Calculated properties

HfSn₃S₇Se (Pm) (uniaxial [100] strain of +2%, laterally clamped) was studied in PBE+D3(BJ), where its computed band-gap energy equals 0.00 eV.

Within HSE06@PBE, Pb₃Zn₂S₃Se₂ (Cm) is found to have a computed band-gap energy of 1.79 eV.

Within HSE06+D3(BJ), Cu₂InAlSe₄ (I4̄) is found to have a computed band-gap energy of 1.47 eV.

Within PBEsol, Ga₂NP (P3m1) (P3m1 ordering, 50% unlike pairs) is found to have a computed band-gap energy of 0.00 eV.

orthorhombic TiNiSi (Pnma) (+3% [010] uniaxial strain) was studied in BLYP, where its computed band-gap energy equals 0.00 eV.

Within PBE, La₂NiSiO₆ (P1̄) is found to have a computed band-gap energy of 1.24 eV.

Within PBE0@PBE, α-lithium aluminium oxide is found to have a computed band-gap energy of 9.05 eV.

Within HSE06, NaCl-type lithium bromide (at 20 GPa) is found to have a computed band-gap energy of 6.92 eV. Experiment gives LiBr (Fm-3m) at ambient pressure an optical gap of 7.2 eV (lowest absorption peak).